{"formula": "AuIn7Ga24O48", "sg": "P1", "xc": "HSE06", "volume [Å³ per atom]": 11.4}
{"formula": "YNi3", "sg": "P3m1", "xc": "r2SCAN", "volume [Å³ per atom]": 14.1, "experiment": "YNi3 (R-3m): volume = 14.57 Å³/atom (diffraction)"}